First-principles data

[LDA] Pb2CdSTe2 (P-3m1), (11-20) surface, 4.3 Å film (remark: doubtful: it includes the strain energy of another functional's geometry): surface energy = 0.3 J/m²
[HSE06] Cu₅Sc (P6/mmm), Pd on the Cu site (PdCu) (6-fold site), doped with 3.33% palladium: density of states within about 0.4 eV of the Fermi level = 0.401 states/eV per atom
[HSE06] Ga₂Ta₄C, slab cut parallel to the (100) plane, film thickness ~7 Å, plane indexed on the ordered lattice: calculated band gap = 0.0 eV
[r2SCAN] In₂TlHg₃Y₃Mg₃ (Imm2): volume = 24 Å³ per atom
[PBEsol] Pt3Pd (P63/mmc), (0001) surface, 4.6 Å film: density of states within about 0.2 eV of the Fermi level = 1.985 states/eV per atom
[DD-RSH-CAM] ferroelectric LiTaO3 (R3c), Se substituting for Li, 1 in 8 (remark: doubtful): calculated widest gap near the Fermi level = 1.950 eV [lab value: undoped LiTaO3 (R3c): band gap 4.71 eV (UV absorption edge)]
[HSE06] Zr2O, (010) film, about 8 Å thick, with Ti for the outermost Zr: net magnetic moment = 0.5 μB per atom
[r2SCAN] CaAlF6 (Fm-3m), neutral F vacancy, 32-atom cell, from the pure elements: formation energy = 0.1 eV
[vdW-DF3-opt2] Zn₃NiPt (C2/c): density of states within about 0.2 eV of the Fermi level = 0.297 states/eV per atom
[HISS] Ni₂Co (Immm), (001) slab, slab thickness = 7.3 Å (remark: doubtful: the cells may be in different spin or electronic states, so their differences needn't come from the stated change): work function = 4.3 eV
[r2SCAN] TaWGe (P-62m), (10-10) surface, 6.1 Å film: mean distance to the nearest neighbour = 2.586 Å, distance between the film's outermost nuclei = 4.372 Å, shortest distance between two atoms = 2.456 Å
[PET-OMat-S (machine-learned potential)] Au₄Y₂MgCa (R3̄m), Ti on the Ca site (TiCa), 1 in every 4 substituted: substitution energy = 1.0 eV
[r2SCAN] CuAuO2 (P63/mmc), (10-10) surface, 5.2 Å film: net magnetic moment = 0.0 μB per atom
[HSE03] AgTi₃ (P4/nmm), (100) slab, slab thickness = 8.6 Å: calculated band gap = 0.0 eV
[GW (G0W0 from r2SCAN)] Zr₅HfS₂Se₁₀ (P1): calculated band gap = 1.2 eV
[HISS] SrCaAg2As2 (P-3m1), neutral As-on-Ag antisite, 24-atom cell: calculated widest gap near the Fermi level = 0.548 eV, calculated gap between filled and empty levels = 0.548 eV